Simulation summary

Bi4Cl3Nb3O12 (space group P1, No. 1)
functional: r2SCAN+D4
energy of formation: -2.1 eV per atom

AgAlCuGaS4(011) (space group P222_1, No. 17), another cut
functional: r2SCAN+rVV10
remark: may be polar
surface energy: 0.8 J/m²

As3CsIn4Se2 (space group C2/c, No. 15)
functional: r2SCAN+rVV10
bulk modulus: 36 GPa

FeO14P4RuZn2(110) (space group P-1, No. 2)
functional: RPBE
remark: relaxed again to a c axis 7% longer than its try's
adsorption energy of CO by RPBE: -2.24 eV

BaBe4CaN4 (space group P4/nbm, No. 125)
functional: r²SCAN
density: 3.77 g/cm³
energy above competing phases: -3 meV/atom
cohesive energy: 5.06 eV/atom

N16WZr15(110) (space group Cmmm, No. 65)
functional: the study of adsorption in HSE06+D4 (starting from r2SCAN's structures)
adsorption energy of H by HSE06+D4: -1.03 eV
adsorption energy of N by HSE06+D4: -0.71 eV
adsorption energy of H less that of N by HSE06+D4: -0.32 eV

As23MoSe24Te12 (space group P1, No. 1)
functional: r2SCAN+rVV10
volume: 26 Å³ per atom

Al3Fe5 (space group Pmmm, No. 47)
functional: r²SCAN
largest atomic moment: 2.75 μB
magnetisation: 1.39 T
size of the spin polarisation at Fermi level: 23 %
lead of parallel spins over the best other order: 57.4 meV per magnetic atom

MnO2Zn (space group R-3m, No. 166)
functional: r2SCAN+U
net moment: 0.0 μB per atom

Ag2LiS4Sb (space group I-4, No. 82), neutral Vac_Ag defect, Ag-rich
functional: r2SCAN+rVV10
defect formation energy: 1.1 eV

GaNi2Pd4Si5 (space group P2_1, No. 4)
functional: r²SCAN
shear modulus: 68 GPa
Young's modulus: 180 GPa

Ni6GeB2 (space group Immm), (111) surface, no spin
functional: r²SCAN
surface energy: 1.8 J/m²

Cu3PSSe3 (space group Cm, No. 8)
functional: HSE
net moment: 0.0 μB per atom

SrCa3SiTe2 (space group C2)
functional: r2SCAN+rVV10
density: 3.87 g/cm³
energy above competing phases: 85 meV/atom
cohesive energy: 3.92 eV/atom

Al14Ba12O33 (space group P1, No. 1)
functional: r²SCAN
shear modulus: 41 GPa
Young's modulus: 105 GPa

Al6O12SeSr4 (space group I-43m, No. 217)
functional: HSE
net moment: 0.0 μB per atom

BaGe (barium monogermanide) (space group Cmcm, No. 63)
functional: r²SCAN
theoretical band gap: 0.0 eV

OSc4 (space group P6_3/mmc, No. 194)
functional: GGA-PBEsol
shear modulus: 43 GPa
Young's modulus: 108 GPa

MnOs (space group Pm-3m, No. 221)
functional: r²SCAN
net moment: 1.5 μB per atom

RbZn2VMoO8 (space group C2/c)
functional: r²SCAN
bulk modulus: 28 GPa

Ga3Ni2Pt(101) (space group P2_12_12_1, No. 19), no spin
functional: r²SCAN
surface energy: 1.5 J/m²

Al5GdLu2O12 (space group I-42d, No. 122)
functional: an estimate of Ce³⁺'s light (PBEsol ΔSCF and a learned potential's force constants, scaled to measurement)
estimated energy of Ce³⁺'s 5d-4f emission: 2.58 eV

SrPtSi (space group P213)
functional: r2SCAN+rVV10
shear modulus: 30 GPa
Young's modulus: 82 GPa

KScSe2 (space group R-3m, No. 166), As_Se defect
functional: the study of a defect (r2SCAN, against HSE06's band edges, with one trapped carrier's self-interaction removed)
defect's formation energy in mid-gap, under the growth that favours it: 0.77 eV

Al3PdTa2 (space group P6_3/mmc, No. 194)
functional: r²SCAN
net moment: 0.0 μB per atom

Cu6O8Ta(112) (space group I422, No. 97)
functional: r²SCAN
ionization potential: 5.6 eV

Gd4Si3O12 (space group R3), site: Gd4
functional: r2SCAN+U ΔSCF, scaled to measurement
energy of Ce³⁺'s lowest 4f-5d absorption: 3.85 eV
energy of Ce³⁺'s 5d-4f emission: 2.80 eV

Co3PdPt2 (space group P4/mmm, No. 123)
functional: r²SCAN
volume: 13 Å³ per atom

CaNiSi (space group P4/nmm, No. 129)
functional: r²SCAN
density: 3.83 g/cm³
energy above competing phases: 15 meV/atom
cohesive energy: 4.38 eV/atom
states at Fermi level: 0.64 per eV per atom

hexagonal lanthana (space group P-3m1, No. 164)
functional: r2SCAN+rVV10
energy of formation: -3.7 eV per atom
measured: formation enthalpy = -1793.7 kJ/mol, or -3.7181 eV/atom (A-type hexagonal)

LiNb3O8 (lithium triniobate) (space group P-42_1m, No. 113)
functional: HSE
theoretical least direct gap: 3.59 eV
theoretical band gap with spin-orbit coupling: 3.59 eV
measured: LiNb3O8 (P21/c): band gap = 3.71 eV (powder, diffuse reflectance), band gap = 3.76 eV (powder, diffuse reflectance)

ZrW3Zn (space group P4mm)
functional: r²SCAN
bulk modulus: 194 GPa